Computed values

cubic Be<sub>3</sub>ZnSe<sub>4</sub> in #215, at 8 GPa by DD-r2SCANH -> calculated minimum direct band gap 3.812 eV
CoCu4In in F-43m by PBEsol (remark: not the ground state) -> formation energy per atom 0.18 eV per atom
cubic CsKTa<sub>2</sub>O<sub>6</sub> in #225 by HSE06 -> calculated energy band gap 3.36 eV
tetragonal Ca<sub>2</sub>MgNAs in #123 by PET-OMat-S (machine-learned potential) -> average volume per atom 19.5 Å³/atom
orthorhombic Ga<sub>2</sub>AlN<sub>2</sub>P in #44, +1% biaxial strain in the (100) plane by B1WC -> calculated energy band gap 0.93 eV
cubic WRh<sub>3</sub> in #221 by PBEsol -> lowest zone-center optical phonon frequency (negative if imaginary) 101.0 1/cm, electron-phonon coupling constant λ 0.400, electron mean free path at 300 K 6.672 nm
orthorhombic calcium peroxide (CaO<sub>2</sub>) in #71, -2.25% biaxial strain in the (100) plane by r²SCAN (remark: without LO-TO splitting) -> ω<sub>max</sub>(Γ) 898 1/cm
HfV2Rh9 in P-3m1, +1.6% biaxial strain in the (0001) plane by MACE-MPA-0 (machine-learned potential) -> lowest zone-center optical phonon frequency (negative if imaginary) 76.80 1/cm
orthorhombic B<sub>5</sub>N<sub>3</sub>PAs in #44, +0.75% shear strain between [001] and [100] by PBEsol -> E<sub>strained</sub> − E<sub>unstrained</sub> 0.353 meV per atom, shear stress 1.828 GPa
trigonal Hf<sub>3</sub>V<sub>2</sub>CN<sub>4</sub> in #156 by HLE17 -> DOS within ~0.2 eV of E<sub>F</sub> 0.384 states/eV per atom, spin polarization around the Fermi energy 29.38 %, highest spin moment of any atom 1.241 μ_B
tetragonal cadmium thioaluminate (CdAl<sub>2</sub>S<sub>4</sub>) in #111, on the lattice of MgAl2S4 by MACE-MPA-0 (machine-learned potential) (remark: without LO-TO splitting) -> ω<sub>max</sub>(Γ) 456 1/cm; vs lab value: unstrained CdAl2S4 (I-4): highest zone-centre phonon = 449 cm⁻¹ (single crystal, Raman scattering)
ZrRuCuZn in Pmmm by HSE06 -> lowest zone-center optical phonon frequency (negative if imaginary) 117.4 1/cm
orthorhombic Ba<sub>2</sub>Pt<sub>3</sub>Ga in #25 by PBEsol -> bulk modulus 73 GPa
rhombohedral MgLaLuSiO<sub>6</sub> in #146 by optB86b-vdW -> average volume per atom 10.7 Å³/atom
orthorhombic iron tetraboride (FeB<sub>4</sub>) in #58 by PET-OMAD-S (machine-learned potential) -> bulk modulus 262 GPa; vs lab value: bulk modulus = 252 GPa (orthorhombic Pnnm, 300 K, single crystal X-ray diffraction in diamond anvil cell)
monoclinic indium sulfide (In<sub>2</sub>S<sub>3</sub>) in #12, on the lattice of Sn2S3 by r2SCAN+rVV10 -> average nearest-neighbour interatomic distance 2.589 Å, average nearest-neighbor distance at the 6-coordinate In site 2.685 Å
CsC2 in I4/mmm by r2SCAN+SOC -> average volume per atom 29.6 Å³/atom
tetragonal TiIrPt<sub>2</sub> in #123 by PET-OMat-S (machine-learned potential) -> average volume per atom 15.0 Å³/atom
Pd2AgAs in Fm-3m by HISS -> calculated energy band gap 0.00 eV
tetragonal Ti<sub>2</sub>PtPdCu<sub>2</sub>Al<sub>2</sub> in #115 by SevenNet-0 (machine-learned potential) (remark: doubtful: it relaxed to a cell whose proportions differ from the given one's by over 8%) -> formation energy per atom -0.65 eV per atom
TaIr2Cu in I4/mmm, +1.6% biaxial strain in the (001) plane by r2SCAN+SOC -> average volume per atom 14.6 Å³/atom
TiV2MoO6 in R3 by PBEsol -> bulk modulus 222 GPa
In2Al2NSb3 in P3m1 by PET-MAD-S 1.6 (machine-learned potential) -> lowest zone-center optical phonon frequency (negative if imaginary) 34.12 1/cm
hexagonal YPdP in #194, +3% biaxial strain in the (0001) plane by r2SCAN+rVV10 (remark: doubtful: the average over energy may be far from the value at the Fermi level itself, and can even change the other way) -> DOS within ~0.2 eV of E<sub>F</sub> 0.294 states/eV per atom